* LiAu2Al2 (space group P-3m1, no. 164): r²SCAN volume 16.9 Å³/atom
* barium zirconium oxide (space group Imma, no. 74): r²SCAN volume 14.9 Å³/atom [observed: BaZrO3 (Pm-3m): volume = 14.73 Å³/atom (diffraction)]
* ordered RbTa0.5Nb0.5O3 (space group Ima2, no. 46): r²SCAN volume 15.4 Å³/atom
* MgBeSi (space group P63/mmc): r²SCAN volume 15.4 Å³/atom
* PaUCo2 (space group C2, no. 5): r²SCAN volume 16.0 Å³/atom
* Na2InGaO4 (space group I-4): HSE06 volume 14.4 Å³/atom
* Tl2PbO2 (space group R-3m, no. 166): optB86b-vdW volume 21.2 Å³/atom
* Li2BeSi (space group P6_3/mmc, no. 194): GGA-PBE volume 13.8 Å³/atom
* EuSn3I8 (space group R-3m, no. 166): r2SCAN+rVV10 volume 41.4 Å³/atom
* Nb5B6 (space group Cmmm, no. 65): r²SCAN volume 10.8 Å³/atom
* RbTl2BSe3 (space group P-1, no. 2): r2SCAN+rVV10 volume 28.6 Å³/atom
* KPt2S3 (space group R-3m, no. 166): r²SCAN volume 23.2 Å³/atom [observed: volume = 22.63 Å³/atom (diffraction)]
* Cs3Ca2I7 (space group I4/mmm, no. 139): r2SCAN+rVV10 volume 47.9 Å³/atom
* SrPd2As2 (space group I4/mmm): r2SCAN+rVV10 volume 19.6 Å³/atom
* Na2MgSiS4 (space group C2, no. 5): r²SCAN volume 22.7 Å³/atom
* Na8Sb2S9 (space group P-3m1, no. 164): r²SCAN volume 29.5 Å³/atom
* NaHoS2 (space group R-3m, no. 166): r2SCAN+rVV10 volume 21.9 Å³/atom [observed: volume = 22.39 Å³/atom (293 K, diffraction)]
* rhombohedral antimony(III) iodide (space group R-3, no. 148): rev-vdW-DF2 volume 41.1 Å³/atom [observed: volume = 42.20 Å³/atom (diffraction)]
* Cs3BaSbTe (space group P3m1, no. 156): r2SCAN+rVV10 volume 44.6 Å³/atom
* Sr2ZnP2 (space group P-6m2): GGA-PBE volume 26.1 Å³/atom
* SrPtGe (space group P-6m2, no. 187): r²SCAN volume 24.1 Å³/atom
* potassium tetrafluoroaurate(III) (space group I4/mcm, no. 140): r2SCAN+rVV10 volume 16.5 Å³/atom [observed: volume = 17.01 Å³/atom (diffraction)]
* RbPtTl (space group P2_1/m, no. 11): r²SCAN volume 32.7 Å³/atom
* Cs4NaBi2 (space group R-3m, no. 166): r2SCAN+rVV10 volume 49.6 Å³/atom